Y8Ge5Te (I-4), point defect Ni_Ge (site 1 of 2), sublattice concentration 1/10
functional: SCAN
density of states within about 0.4 eV of the Fermi level: 0.570 states/eV per atom

Ti3GaC (P4/mbm), (101) facet, 11.8 Å thick
functional: DFT (r2SCAN)
mean distance to the nearest neighbour: 2.174 Å
distance between the film's outermost nuclei: 11.29 Å
shortest distance between two atoms: 1.878 Å

wolframite-type ScTaO4, point defect Nb_Sc, sublattice concentration 1/4
functional: hybrid DFT (HSE06)
lattice constant a: 4.804 Å
lattice constant b: 5.708 Å
lattice constant c: 5.131 Å
mean distance from the doped site to its 6 nearest neighbours: 2.128 Å
change in volume per atom: 0.915 %

Sr2TeBr2 (R-3m)
functional: SevenNet-l3i5+D3(BJ) (machine-learned potential)
remark: without LO-TO splitting
highest zone-center phonon: 147 cm⁻¹

molybdenite (MoS2) (P6_3/mmc)
functional: HSE06+D3(BJ)
computed widest gap near the Fermi level: 1.254 eV
computed gap between filled and empty levels: 1.254 eV

NaRhS2 (P-3m1), (11-20) facet, 9.0 Å thick
functional: DFT (LDA)
ionization energy: 4.84 eV

Ba2MgCu3As4 (P-4m2), neutral As vacancy (site 3 of 3), 30-atom cell, from the pure elements
functional: hybrid DFT (HSE06)
remark: doubtful: it includes the strain energy of another functional's geometry
formation energy: 2.98 eV

Ga2Al2P3As (Cmm2)
functional: DFT-PBEsol
volume: 20.9 Å³ per atom

V4ZnAlC2 (P-6m2)
functional: DFT (r2SCAN)
lattice constant a: 2.896 Å
lattice constant c: 13.04 Å
density: 5.611 g/cm³
mean distance to the nearest neighbour: 2.182 Å
shortest distance between two atoms: 1.991 Å

Ga2ScAlO6 (R3)
functional: TASK
electron effective mass: 0.45 electron masses

CaMg2Rh (Pnma), point defect V_Ca^0, simulation box of 32 atoms
functional: DFT (r2SCAN)
mean outward shift of the defect site's first shell of neighbours: -0.055 Å
largest shift of a host atom: 0.205 Å

ordered Mg0.5Zn0.5O (Pmma), point defect Hg_Zn (site 1 of 2), sublattice concentration 1/8
functional: MS2
computed widest gap near the Fermi level: 1.725 eV
computed gap between filled and empty levels: 1.725 eV
experiment: Mg0.5Zn0.5O (alloy, P63mc): band gap = 4.5 eV (film)